| crystal | symmetry | case | lab value | theory | computed largest energy gap near the Fermi level [eV] | computed E_gap (HOMO-LUMO) [eV] |
|---|---|---|---|---|---|---|
| Li2TaNbO6 | R3 | - | - | r²SCAN | 3.957 | 3.957 |
| InGaN2 | P-4m2 | Sn_In center, -0.5% biaxial strain in the (001) plane (indexed on the ordered cell), 1 in 8 | In0.5Ga0.5N (alloy, wurtzite, P63mc): band gap 1.75 eV (film, 295 K, optical absorption) | PBE+D3(BJ) | 0.386 | 0.000 |
| Mg5Zn2O7 | C2/m | v_O^{0} center (next to 4 Mg and 2 Zn), 56-site supercell | - | PBE0@PBE | 4.101 | 4.101 |
| MgSiO3 | R3c | Si_Mg^{0} center, 40-site supercell | undoped MgSiO3 (enstatite, Pbca): band gap 8.8 eV (300 K, normal-incidence specular reflectance) | PBEsol+D3(BJ) | 3.208 | 2.093 |